Computed values

Pt3N (P6322); PET-OMat-S (machine-learned potential); shear modulus (Hill average) 22.14 GPa; Young's modulus (Hill average) 64.24 GPa; elastic constant C11 231.2 GPa; elastic constant C12 202.6 GPa; elastic constant C13 210.2 GPa; elastic constant C33 247.9 GPa
ordered In0.5Ga0.5Sb (P3m1); SevenNet-l3i5+D3(BJ) (machine-learned potential); shear modulus (Hill average) 13.54 GPa; Young's modulus (Hill average) 36.48 GPa; elastic constant C11 59.11 GPa; elastic constant C12 31.47 GPa; elastic constant C13 28.01 GPa; elastic constant C33 64.86 GPa
ordered GaP0.5As0.5 (P3m1); DFT (LDA); shear modulus (Hill average) 50.14 GPa; Young's modulus (Hill average) 124.7 GPa; elastic constant C11 154.7 GPa; elastic constant C12 51.41 GPa; elastic constant C13 34.07 GPa
CuPt-type In0.5Ga0.5P; GFN1-xTB (tight binding); shear modulus (Hill average) 32.54 GPa; Young's modulus (Hill average) 84.63 GPa; elastic constant C11 116.4 GPa; elastic constant C12 47.98 GPa; elastic constant C13 43.31 GPa; elastic constant C33 135.0 GPa
simple cubic elemental tin; PET-OMat-S (machine-learned potential); shear modulus (Hill average) 15.06 GPa; Young's modulus (Hill average) 40.78 GPa; elastic constant C11 120.2 GPa; elastic constant C12 9.82 GPa; elastic constant C44 3.67 GPa; Poisson's ratio (Hill average) 0.354 [expt.: Sn (I41/amd): shear modulus = 17.2 GPa, Young's modulus = 44.3 GPa (298 K, commercially pure), Poisson's ratio = 0.36]
L12 AuNi3; EAM (force field); shear modulus (Hill average) 49.66 GPa; Young's modulus (Hill average) 133.8 GPa; elastic constant C11 182.9 GPa; elastic constant C12 127.2 GPa; elastic constant C44 73.11 GPa; Poisson's ratio (Hill average) 0.347
cesium sodium lanthanum chloride (P4/mmm); DFT-PBEsol; shear modulus (Hill average) 9.72 GPa; Young's modulus (Hill average) 25.02 GPa; elastic constant C11 28.65 GPa; elastic constant C12 17.11 GPa; elastic constant C13 7.95 GPa
CaCuS2 (P4/mmm); SevenNet-0 (machine-learned potential); shear modulus (Hill average) 15.87 GPa; Young's modulus (Hill average) 43.44 GPa; elastic constant C11 139.2 GPa; elastic constant C12 74.47 GPa; elastic constant C13 14.81 GPa; elastic constant C33 67.96 GPa
Mg3STe2 (I-4m2); DFT-PBE; shear modulus (Hill average) 14.03 GPa; Young's modulus (Hill average) 37.65 GPa; elastic constant C11 64.64 GPa; elastic constant C12 23.77 GPa; elastic constant C13 34.14 GPa
Rb2PtH6 (Fm-3m); DFT-PBEsol; shear modulus (Hill average) 7.52 GPa; Young's modulus (Hill average) 19.48 GPa; elastic constant C11 25.65 GPa; elastic constant C12 10.89 GPa; elastic constant C44 7.62 GPa
potassium hexafluoropalladate(IV) (Fm-3m); SevenNet-0+D3(BJ) (machine-learned potential); shear modulus (Hill average) 10.26 GPa; Young's modulus (Hill average) 27.21 GPa; elastic constant C11 36.79 GPa; elastic constant C12 20.71 GPa; elastic constant C44 12.08 GPa; Poisson's ratio (Hill average) 0.326
B6N5P (Cm); SevenNet-l3i5 (machine-learned potential); shear modulus (Hill average) 196.8 GPa; Young's modulus (Hill average) 486.7 GPa; Poisson's ratio (Hill average) 0.237; Vickers hardness (empirical estimate) 29.72 GPa; longitudinal speed of sound in a polycrystal 12.88 km/s; transverse speed of sound in a polycrystal 7.567 km/s
Sn5Ge7 (P3); PET-OMat-S (machine-learned potential); shear modulus (Hill average) 29.28 GPa; Young's modulus (Hill average) 72.78 GPa; elastic constant C11 86.80 GPa; elastic constant C12 30.65 GPa; elastic constant C13 21.24 GPa; elastic constant C33 104.7 GPa
TiGeO4 (Cmmm); DFT-PBEsol; shear modulus (Hill average) 122.1 GPa; Young's modulus (Hill average) 312.0 GPa
ordered Ge0.125Si0.875 (I-42m); GFN1-xTB (tight binding); shear modulus (Hill average) 44.99 GPa; Young's modulus (Hill average) 114.0 GPa; elastic constant C11 125.9 GPa; elastic constant C12 59.54 GPa; elastic constant C13 59.86 GPa
TaRuSb (F-43m); DFT-PBE; shear modulus (Hill average) 70.64 GPa; Young's modulus (Hill average) 187.1 GPa; elastic constant C11 268.8 GPa; elastic constant C12 131.6 GPa; elastic constant C44 72.02 GPa
chalcopyrite zinc germanium diarsenide; DFT (r2SCAN); shear modulus (Hill average) 44.65 GPa; Young's modulus (Hill average) 110.8 GPa; elastic constant C11 112.3 GPa; elastic constant C12 50.17 GPa; elastic constant C13 51.11 GPa
VCr2AlO6 (R3); DFT-PBE (remark: not the ground state); shear modulus (Hill average) 110.0 GPa; Young's modulus (Hill average) 282.6 GPa; elastic constant C11 364.1 GPa; elastic constant C12 155.0 GPa; elastic constant C13 148.6 GPa; elastic constant C33 334.0 GPa
TiPdSi (F-43m); DFT-PBEsol; shear modulus (Hill average) 62.86 GPa; Young's modulus (Hill average) 166.7 GPa; elastic constant C11 211.7 GPa; elastic constant C12 133.3 GPa; elastic constant C44 86.26 GPa
niobium monoarsenide (I41md); MACE-MPA-0+D3(BJ) (machine-learned potential); shear modulus (Hill average) 107.0 GPa; Young's modulus (Hill average) 279.0 GPa; elastic constant C11 402.3 GPa; elastic constant C12 205.6 GPa; elastic constant C13 170.4 GPa; elastic constant C33 281.3 GPa
ordered Hg0.4Mg0.6S0.4Se0.6 (R3m); PET-OMat-S (machine-learned potential); shear modulus (Hill average) 15.96 GPa; Young's modulus (Hill average) 42.95 GPa; Poisson's ratio (Hill average) 0.346; longitudinal speed of sound in a polycrystal 3.761 km/s; transverse speed of sound in a polycrystal 1.827 km/s; elastic Debye temperature 203.9 K
zinc monoselenide (P63mc), in the ZnS lattice; MACE-MPA-0+D3(BJ) (machine-learned potential); shear modulus (Hill average) 14.01 GPa; Young's modulus (Hill average) 40.48 GPa; elastic constant C11 138.5 GPa; elastic constant C12 122.2 GPa; elastic constant C13 95.94 GPa; elastic constant C33 188.8 GPa [expt.: unstrained ZnSe (F-43m): shear modulus = 29.1 GPa; unstrained ZnSe (zincblende, F-43m): Young's modulus = 67 GPa]
FeNbO4 (Cmmm); MACE-MPA-0 (machine-learned potential) (remark: not the ground state); shear modulus (Hill average) 85.91 GPa; Young's modulus (Hill average) 225.0 GPa; Poisson's ratio (Hill average) 0.310; longitudinal speed of sound in a polycrystal 7.816 km/s; transverse speed of sound in a polycrystal 4.104 km/s; elastic Debye temperature 604.6 K
In2GaSb2As (Imm2); DFT-PBE; shear modulus (Hill average) 23.08 GPa; Young's modulus (Hill average) 58.54 GPa; Poisson's ratio (Hill average) 0.268; Vickers hardness (empirical estimate) 3.484 GPa; longitudinal speed of sound in a polycrystal 3.704 km/s; transverse speed of sound in a polycrystal 2.084 km/s
ordered Ba3Sn0.5Si0.5O5 (I-42m); rigid-ion Morse (force field); shear modulus (Hill average) 31.97 GPa; Young's modulus (Hill average) 80.73 GPa; elastic constant C11 87.67 GPa; elastic constant C12 31.45 GPa; elastic constant C13 44.27 GPa; elastic constant C33 98.52 GPa
PbSi11 (Cm); PET-MAD-S 1.6 (machine-learned potential); shear modulus (Hill average) 48.30 GPa; Young's modulus (Hill average) 120.1 GPa; Poisson's ratio (Hill average) 0.244; longitudinal speed of sound in a polycrystal 6.556 km/s; transverse speed of sound in a polycrystal 3.817 km/s; elastic Debye temperature 453.0 K
Fe2PtNi (I4/mmm); EAM (force field); shear modulus (Hill average) 45.14 GPa; Young's modulus (Hill average) 124.6 GPa; elastic constant C11 186.9 GPa; elastic constant C12 164.2 GPa; elastic constant C13 162.4 GPa; elastic constant C33 213.9 GPa
ordered PbNb0.5Ta0.5O3 (P4/mmm); SevenNet-0 (machine-learned potential); shear modulus (Hill average) 53.22 GPa; Young's modulus (Hill average) 144.0 GPa; elastic constant C11 305.7 GPa; elastic constant C12 92.71 GPa; elastic constant C13 94.14 GPa; elastic constant C33 294.6 GPa
ordered Mg0.6Zn0.4Se (I4/mmm); MACE-MPA-0+D3(BJ) (machine-learned potential); shear modulus (Hill average) 44.98 GPa; Young's modulus (Hill average) 112.2 GPa; elastic constant C11 135.2 GPa; elastic constant C12 47.29 GPa; elastic constant C13 40.50 GPa; elastic constant C33 138.0 GPa
zincblende zinc monosulfide; PW91; shear modulus (Hill average) 33.57 GPa; Young's modulus (Hill average) 86.95 GPa; elastic constant C11 98.21 GPa; elastic constant C12 56.91 GPa; elastic constant C44 46.50 GPa [expt.: shear modulus = 31.5 GPa (295 K, Voigt-Reuss-Hill average of measured elastic constants), Young's modulus = 74.5 GPa (Cleartran), C11 = 104.6 GPa (zincblende, 300 K), C12 = 65.3 GPa (single crystal, 300 K), C44 = 46.1 GPa (at room temperature, on a single crystal)]
Cs2CdS2O6 (R-3m); SevenNet-0+D3(BJ) (machine-learned potential); shear modulus (Hill average) 8.22 GPa; Young's modulus (Hill average) 22.65 GPa; elastic constant C11 72.78 GPa; elastic constant C12 36.57 GPa; elastic constant C13 14.18 GPa; elastic constant C33 33.69 GPa
Ta4PtAl11 (C222); MACE-MPA-0 (machine-learned potential); shear modulus (Hill average) 99.40 GPa; Young's modulus (Hill average) 250.3 GPa